Computed values

## ZrV3O9 (Cc), (010) surface
r2SCAN+U results
adsorption energy for H2O bound to a cationic metal or metalloid centre: -1.16 eV
adsorption energy for CO bound to a cationic metal or metalloid centre: -0.80 eV
relative energy of adsorption ΔEad(CO) − ΔEad(H2O) at a surface metal or metalloid ion: 0.36 eV

## CuLi2Sb(3 3 1) slab (F-43m)
r2SCAN+rVV10 results
remark: may be polar
surface energy: 0.74 J/m²

## ScMg3 (Pm-3m), (211) surface
r²SCAN results
surface energy: 1.06 J/m²

## NaO2Pr (I41/amd)
r²SCAN results
D_calc: 5.11 g/cm3
energy relative to competing phases: -89 meV per atom

## CuSn (P213)
r2SCAN+rVV10 results
formation energy from the elements: 0.28 eV atom⁻¹

## B2 FeCo (Pm-3m)
r²SCAN results
mean atomic volume: 11.4 A^3/atom
expt.: volume = 11.66 Å³/atom (diffraction)

## Be3Co (I4/mmm)
r²SCAN results
mean atomic volume: 8.3 A^3/atom

## SrRh4As3 (Pnma)
r²SCAN results
net spin moment: 0.00 μB per atom